First-principles data

compound & space group & system & method & volume [Å³ per atom] & experimental value \\
\hline
Zn4Sb2IBr & I-4 & - & PET-OMAD-S (machine-learned potential) & 28.8 & - \\
In$_3$SbSe$_2$ & I4/mmm, No. 139 & uniaxial strain ε = +0.8% along [110] & hybrid DFT (HSE06) & 26.2 & - \\
CrTa$_5$ & C2/m, No. 12 & - & hybrid DFT (HSE06) & 17.1 & - \\
AlSb & P42/mnm & -1% uniaxial strain along [110] & LC-ωPBE & 29.3 & unstrained AlSb (F-43m): volume = 28.86 Å³/atom (diffraction) \\
Al$_3$WTi$_2$ & P-3m1, No. 164 & - & DFT-PBEsol & 15.4 & - \\
Mg$_2$BN$_2$I & C2/c, No. 15 & - & WC & 16.4 & - \\
BaGeN$_2$ & P4/nmm, No. 129 & - & SevenNet-0 (machine-learned potential) & 15.7 & - \\
bismuth arsenate & Pbcn, No. 60 & - & r²SCAN+D3(BJ) & 13.0 & BiAsO4 (P21/c): volume = 13.35 Å³/atom (diffraction) \\